DFT results

GGA-PBEsol run on CoNiSi in F-43m, cubic, substitutional aluminum impurity at the nickel site, site fraction 1/8 finished: lattice constant a = 5.322 Å, mean distance from the doped site to its 8 nearest neighbours = 2.377 Å, change in volume per atom = 1.310 %
MACE-MPA-0 (machine-learned potential) run on TiMoN2 in P-3m1 finished: shear modulus (Hill average) = 164.7 GPa, Young's modulus (Hill average) = 428.7 GPa, elastic constant C11 = 578.6 GPa, elastic constant C12 = 233.1 GPa, elastic constant C13 = 230.6 GPa, elastic constant C33 = 709.4 GPa
r²SCAN run on (010) Fe3Co2 surface in Fmmm, orthorhombic, film thickness 5.9 Å (remark: doubtful: it includes the strain energy of another functional's geometry) finished: surface energy = 2.49 J/m²
SevenNet-l3i5 (machine-learned potential) run on ordered Sn0.25Ge0.75 in R3m, rhombohedral, substitutional arsenic impurity at the germanium site (next to 1 Ge and 3 Sn), site fraction 1/21 finished: substitution energy = 0.04 eV
GGA-PBEsol run on β-Li3PO4 finished: energy of formation = -2.49 eV per atom [experiment: formation enthalpy -2096 kJ/mol, or -2.715 eV/atom (powder, 298.15 K, evaluated thermochemical data)]
LDA run on CoCu in R-3m, rhombohedral finished: theoretical band gap = 0.00 eV
r²SCAN run on Al3GaAs3Sb in Pm, monoclinic finished: volume = 24.4 Å³ per atom
GGA-PBE run on ordered Li0.5Na1.5O in Ibam, orthorhombic (remark: doubtful) finished: hole mass (harmonic mean over directions) = 0.881 m_e